DFT results

Compound, Symmetry, System, Theory, Remark, Result, observed
LaAu3SiAl, #10, -, PBE, -, density of states within about 0.2 eV of the Fermi level 0.387 states/eV per atom, -
As, #221, -, PBEsol+D3(BJ), -, density of states within about 0.2 eV of the Fermi level 0.407 states/eV per atom; mean Fermi velocity 16.23 10⁵ m/s; energy relative to the Cmce structure -3.20 meV/atom, -
Nb2CoCuSn2, #156, [1-100] axis strained uniaxially by +4.5%, r2SCAN, -, density of states within about 0.2 eV of the Fermi level 0.705 states/eV per atom, -
GaAlTe3, #74, -, optB88-vdW, -, density of states within about 0.2 eV of the Fermi level 0.293 states/eV per atom, -
SnPtTe4, P2/m, -3% biaxial strain in the (010) plane, rev-vdW-DF2, doubtful, density of states within about 0.2 eV of the Fermi level 0.411 states/eV per atom; energy relative to the unstrained cell 17.00 meV/atom, -
RuCu, #221, lattice fixed to that of NiCu, PBEsol, -, density of states within about 0.2 eV of the Fermi level 0.937 states/eV per atom; mean Fermi velocity 4.661 10⁵ m/s, -
L11 PtCu, #166, -, LDA, -, density of states within about 0.2 eV of the Fermi level 0.389 states/eV per atom; mean Fermi velocity 7.866 10⁵ m/s, -
NaLiMn2S4, #25, +0.5% equibiaxial strain in (001), PBE, not the ground state, "density of states within about 0.2 eV of the Fermi level 0.432 states/eV per atom; largest spin moment on one atom 3.758 μB; energy relative to the unstrained cell 0.060 meV/atom; mean in-plane stress, positive in tension 0.408 GPa", -
LiRhAl2, #225, -, PBE, -, "density of states within about 0.2 eV of the Fermi level 0.373 states/eV per atom; mean Fermi velocity 8.067 10⁵ m/s; Drude plasma energy (mean over directions) 7.084 eV; resistivity times mean free path, ρλ (mean over directions) 8.479 10⁻¹⁶ Ω m²", -
La2AuZn, #123, +2.4% equibiaxial strain in (001), PBE, -, "density of states within about 0.2 eV of the Fermi level 0.979 states/eV per atom; mean in-plane stress, positive in tension 1.764 GPa", -
W2Ta, #69, -, LDA, -, density of states within about 0.2 eV of the Fermi level 0.460 states/eV per atom; mean Fermi velocity 7.598 10⁵ m/s, -
CaMnFeP2, #119, -, PBEsol, -, density of states within about 0.2 eV of the Fermi level 0.852 states/eV per atom, -
WReO6, P4/mmm, -, WC, -, density of states within about 0.2 eV of the Fermi level 0.161 states/eV per atom, -
Ge2Ga2Se5, P-3m1, -, LDA, -, density of states within about 0.2 eV of the Fermi level 0.228 states/eV per atom; elastic constant C11 80.22 GPa; elastic constant C12 66.48 GPa; elastic constant C13 26.17 GPa; elastic constant C33 53.91 GPa; elastic constant C44 3.81 GPa, -
Zr2Ni, I4/mcm, at 6 GPa, AM05, -, density of states within about 0.2 eV of the Fermi level 0.967 states/eV per atom, -
NiZnSe2, #166, -1.6% equibiaxial strain in (0001), PBE, -, "density of states within about 0.2 eV of the Fermi level 0.594 states/eV per atom; mean Fermi velocity 5.104 10⁵ m/s; energy relative to the unstrained cell 3.632 meV/atom; mean in-plane stress, positive in tension -2.176 GPa", -
H-phase Ti2CS, -, -, LAK, doubtful, density of states within about 0.2 eV of the Fermi level 0.268 states/eV per atom, -
Zr3TaAl2C2, #156, [0001] axis strained uniaxially by +0.75%, r2SCAN, -, "density of states within about 0.2 eV of the Fermi level 0.340 states/eV per atom; energy relative to the unstrained cell 0.552 meV/atom; uniaxial stress, positive in tension 1.491 GPa", -
In2NP, #166, -, rev-vdW-DF2, -, density of states within about 0.2 eV of the Fermi level 0.310 states/eV per atom, -
WN, #186, +3% equibiaxial strain in (0001), LDA, -, density of states within about 0.2 eV of the Fermi level 0.703 states/eV per atom; mean Fermi velocity 3.711 10⁵ m/s, -
Nb4VN5, #139, +3% equibiaxial strain in (100), optB86b-vdW, -, density of states within about 0.2 eV of the Fermi level 0.546 states/eV per atom; spin polarisation near the Fermi level 19.48 %; largest spin moment on one atom 1.263 μB, -
K, #229, -, PBE, -, density of states within about 0.2 eV of the Fermi level 0.760 states/eV per atom; mean Fermi velocity 8.165 10⁵ m/s; shear modulus (Hill average) 1.23 GPa; Young's modulus (Hill average) 3.33 GPa; elastic constant C11 4.08 GPa; elastic constant C12 3.40 GPa, "shear modulus = 1.3 GPa (bcc), Young's modulus = 3.6 GPa (bcc), C11 = 3.7 GPa (300 K), C12 = 3.14 GPa (bcc, single crystal, 298 K)"
CoCuIn3, #156, "ε_biax = +2% in the (11-20) plane, all other strains zero", PBE, -, "density of states within about 0.2 eV of the Fermi level 0.428 states/eV per atom; energy relative to the unstrained cell 8.380 meV/atom; mean in-plane stress, positive in tension 3.534 GPa", -
SnMoTe4, -, two-dimensional crystal, PBE, -, density of states within about 0.2 eV of the Fermi level 0.563 states/eV per atom, -